Calculated properties

compound & symmetry & theory & formation energy [eV per atom] & lab value \\
\hline
spinel CdAl2O4 & Fd-3m & r²SCANh & -2.72 & formation enthalpy = -1917 kJ/mol (298 K, Kubaschewski's thermochemical tables) \\